Calculated properties

When GaN (+2.4% uniaxial strain along [1-100]) is calculated with PET-MAD-S 1.6 (machine-learned potential), the volume is 11.5 Å³/atom. As measured, unstrained GaN (P63mc) has a volume of 11.52 Å³/atom (diffraction). When Mg2BaP2 (I4/mmm) is calculated with PET-OMAD-S (machine-learned potential), the volume is 23.4 Å³/atom. When ZnCuMo (P4mm) is calculated with r2SCAN meta-GGA, the volume is 13.6 Å³/atom. We ran PET-OMAD-S (machine-learned potential) on GaInZnGeN4 (Pm) and found that its volume is 12.4 Å³/atom. When CoIrV (P6_3/mmc) (-0.75% biaxial strain in the (0001) plane) is calculated with r2SCAN meta-GGA, the volume is 12.2 Å³/atom. We ran DFT (PBEsol) on Ba4AsI5 (C2/m) and found that its volume is 46.8 Å³/atom. We ran SOGGA on BiCaF5 (C2/c) and found that its volume is 13.3 Å³/atom. When Pd2Ta (I4/mmm) is calculated with r2SCAN meta-GGA, the volume is 15.8 Å³/atom. In experiments on Pd2Ta (Immm), the volume is 15.36 Å³/atom (diffraction). When IrTi2Si5 (C222) is calculated with DFT (PBEsol), the volume is 13.5 Å³/atom. When Al2InP2As (P3m1) (+4.5% biaxial strain in the (10-10) plane) is calculated with PET-MAD-S 1.6 (machine-learned potential), the volume is 24.4 Å³/atom. We ran DFT (PBEsol) on ZnCd2Se3 (Cm) and found that its volume is 26.1 Å³/atom. When GaAgMgTe3 (Cm) is calculated with PET-MAD-S 1.6 (machine-learned potential), the volume is 31.8 Å³/atom. We ran DFT (PBEsol) on ScSe (P6_3mc) and found that its volume is 26.0 Å³/atom. In the lab, ScSe (Fm-3m) shows a volume of 20.09 Å³/atom (diffraction). We ran mBEEF on Sn2LiI5 (C2) and found that its volume is 42.0 Å³/atom. When SnGeSi (Imm2) is calculated with HSE06 hybrid DFT (remark: doubtful: it relaxed to a cell whose proportions differ from the given one's by over 8%), the volume is 20.2 Å³/atom. When HgAu2SiTe4 (I-42m) is calculated with PET-OMat-S (machine-learned potential), the volume is 32.0 Å³/atom. When Al3FeTi2 (R-3m) is calculated with r2SCAN meta-GGA, the volume is 15.1 Å³/atom. We ran SG4 on SnLiCsBr4Cl2 (C2) (-2% biaxial strain in the (001) plane) and found that its volume is 35.0 Å³/atom. When Si3Ni2 (I4/mmm) is calculated with BEEF-vdW, the volume is 12.3 Å³/atom. We ran HSE06 hybrid DFT on AgTe2S (Cm) and found that its volume is 26.8 Å³/atom. When MoPt2-type Pt2W is calculated with AM05, the volume is 14.9 Å³/atom. When ZnCd2F6 (P-3m1) is calculated with PET-MAD-S 1.6 (machine-learned potential), the volume is 11.4 Å³/atom. When AgBiSeS (P3m1) is calculated with DFT-LDA, the volume is 24.8 Å³/atom. When InAgPdNi (Pmmm) is calculated with HSE06 hybrid DFT, the volume is 15.6 Å³/atom. When ordered Hf0.5Ti0.5PdW (Imm2) is calculated with DFT (PBEsol), the volume is 16.7 Å³/atom. When NaAgLiSb (P63mc) is calculated with PET-OMat-S (machine-learned potential), the volume is 22.5 Å³/atom. We ran r2SCAN meta-GGA on ZnCd2STe2 (Imm2) and found that its volume is 29.4 Å³/atom. We ran rVV10 on TaS2 (R-3m) (-1.6% biaxial strain in the (0001) plane) and found that its volume is 19.8 Å³/atom. When unstrained TaS2 (Fmm2) is measured, the volume is 35.06 Å³/atom (diffraction). We ran DFT (PBEsol) on AlGaSe3 (Cc) and found that its volume is 24.6 Å³/atom. We ran HSE06 hybrid DFT on HfZrNb2Ge2 (I4mm) and found that its volume is 18.3 Å³/atom. When ordered PdSi0.5Ge0.5S3 (Cm) is calculated with rVV10, the volume is 21.6 Å³/atom. When Cs2PdSe2 (Immm) is calculated with SCAN, the volume is 32.4 Å³/atom.